First-principles data

Ga4Sb3P (space group P-43m, cubic), -0.5% (001) biaxial strain by DFT-PBEsol => density 5.394 g/cm³, mean distance to the nearest neighbour 2.494 Å, shortest distance from P to its first shell of neighbours 2.420 Å, longest distance from P to its first shell of neighbours 2.420 Å, strain normal to the (001) plane 0.366 %
Sn2Au3Sb2 (space group Cm, monoclinic) by DFT-PBEsol => mean distance from the Au site to its first shell of neighbours 2.945 Å
Al2Cu4NbTi (space group Pmm2, orthorhombic) by PET-OMat-S (machine-learned potential) => bulk modulus 126 GPa
Ti2Ga2SnGe (space group P4mm), -0.5% uniaxial strain along [110] by DFT-PBEsol => volume 18 Å³ per atom
W2Ni2Pb4O13 (space group Imm2, orthorhombic) by DFT-r2SCAN => net magnetic moment 0.3 μB per atom
cristobalite-type boron arsenate, +3% (001) biaxial strain by DFT-PBEsol => computed band gap 4.3 eV
Ag5Ti3 (space group P4/mmm, tetragonal) by PET-OMat-S (machine-learned potential) => elastic constant C11 107.4 GPa, elastic constant C12 121.5 GPa, elastic constant C13 91.97 GPa, elastic constant C33 152.7 GPa, elastic constant C44 60.09 GPa
VLi8O6 (space group R-3, rhombohedral), (0001) biaxial strain, ε∥ = +2%, ε⊥ = 0 by DFT-PBE => largest spin moment on one atom 0.976 μB, energy relative to the unstrained cell 4.514 meV/atom, mean in-plane stress, positive in tension 4.740 GPa
defect chalcopyrite mercury gallium sulfide, uniaxial [001] strain of +2% by GW (G₀W₀@PBE) => computed smallest direct gap 2.680 eV [lab value: unstrained HgGa2S4 (I-4): smallest direct gap = 2.85 eV (single crystal, 300 K, approximate, onset of direct transitions, Schottky barrier photosensitivity spectrum)]
Hf3C2 (space group P63/mmc, hexagonal) by DFT (LDA) (remark: doubtful: it includes the strain energy of another functional's geometry) => formation energy -0.8 eV per atom
PtPdRb4C4 (space group C2/m, monoclinic), strained +3% in shear between [010] and [100] by DFT-PBEsol => energy relative to the unstrained cell 0.684 meV/atom, shear stress 0.296 GPa
In3Au (space group P42/mnm, tetragonal) by SevenNet-0 (machine-learned potential) => volume 27 Å³ per atom
TiZrMoS6, two-dimensional crystal by DFT-PBE => net magnetic moment 0.2 μB per atom
SnAuLi2 (space group F-43m, cubic), under an applied pressure of 3 GPa by DFT-PBEsol => lattice constant a 6.364 Å, density 8.495 g/cm³, mean distance to the nearest neighbour 2.755 Å, shortest distance from Au to its first shell of neighbours 2.755 Å, longest distance from Au to its first shell of neighbours 2.755 Å, change in volume -4.026 % [lab value: SnAuLi2 (F-43m) at ambient pressure: a = 6.438 Å (diffraction)]
AlIn2As2Sb (space group I-4m2, tetragonal) by DFT-PBE => shear modulus (Hill average) 25.42 GPa, Young's modulus (Hill average) 64.97 GPa, elastic constant C11 88.49 GPa, elastic constant C12 22.80 GPa, elastic constant C13 36.91 GPa, elastic constant C33 69.27 GPa
VSnTe4 (space group P2/m) by optB86b-vdW => net magnetic moment 0.0 μB per atom